ordered ZnS0.5Se0.5 (space group P-4m2)
functional: Stillinger-Weber (force field)
V/N: 21 Å³/atom

rutile hafnium oxide (space group P42/mnm), -1% biaxial strain in the (001) plane
functional: DFT (r2SCAN)
lattice strain perpendicular to the (001) planes: 0.650 %

titanium dioxide(B) (space group C2/m), +1% uniaxial strain along [010], other dimensions held
functional: DFT (r2SCAN)
E_strained − E_unstrained: 1.247 meV/atom
uniaxial stress σ (positive in tension): 3.313 GPa

ordered Hf0.5Ti1.5Zn (space group P4mm), on the lattice of HfTi3Cu2
functional: DFT (PBEsol)
ρ_0λ along c: 17.13 10⁻¹⁶ Ω m²

ordered Na0.25Li0.75Br (space group Pm-3m)
functional: DFT (PBEsol)
average high-frequency dielectric constant: 3.356
isotropically averaged refractive index n(λ → ∞): 1.832
optical anisotropy Δn (n_e − n_o): 0.000

Y6Co4NiPd (space group I4/mmm)
functional: HISS
V/N: 21 Å³/atom

ScLiSTe (space group R-3m)
functional: PET-OMat-S (machine-learned potential)
V/N: 23 Å³/atom

ZnSiO3 (space group Pm-3m)
functional: DFT (LDA)
lowest optical-branch frequency at the BZ center (negative for an imaginary mode): -277.8 1/cm

B1 indium phosphide, -0.5% biaxial strain in the (110) plane
functional: CHGNet 0.3.0 (machine-learned potential)
E_strained − E_unstrained: 0.351 meV/atom
average in-plane normal stress (+ tensile, − compressive): -0.539 GPa

delafossite silver indium oxide, +1.2% uniaxial strain along [1-100]
functional: HSEsol
remark: without LO-TO splitting
top zone-centre optical mode: 636 1/cm
experiment: unstrained AgInO2 (3-layer polytype, R-3m): highest zone-centre phonon = 614 cm⁻¹ (powder, Raman)

rutile germanium dioxide, -1% uniaxial strain along [001]
functional: hybrid DFT (HSE06)
theoretical band gap E_g: 3.8 eV
experiment: unstrained GeO2 (rutile, P42/mnm): band gap = 4.68 eV

Pb4Br4ICl3 (space group Cm)
functional: hybrid DFT (HSE06)
CBM effective mass: 0.64 mₑ